Calculated properties

[HSE] L11-ordered AuCu: formation energy from the elements = -0.02 eV/atom; vs lab value: AuCu (P4/mmm): formation enthalpy -18 kJ/mol (320 K)
[r2SCAN+D4] Cs2Li4PSb [Pmm2, #25]: formation energy from the elements = -0.66 eV/atom
[PET-OMat-S (machine-learned potential)] TaNb2Co6Cu3 [Immm]: formation energy from the elements = -0.07 eV/atom
[r2SCAN+SOC] Au3SnBiSb [Cmcm, #63]: formation energy from the elements = 0.00 eV/atom
[GGA-PBEsol] AuGaSTe [Cc, #9]: formation energy from the elements = -0.28 eV/atom
[PET-OMAD-S (machine-learned potential)] Ga3Al2N3As2 [R3m]: formation energy from the elements = -0.38 eV/atom
[DFT-LDA] SrPdAs [P63/mmc, #194]: formation energy from the elements = -0.98 eV/atom
[r2SCAN+rVV10] LiRhTe2 [P-3m1, #164] (remark: doubtful: it includes the strain energy of another functional's geometry): formation energy from the elements = -0.70 eV/atom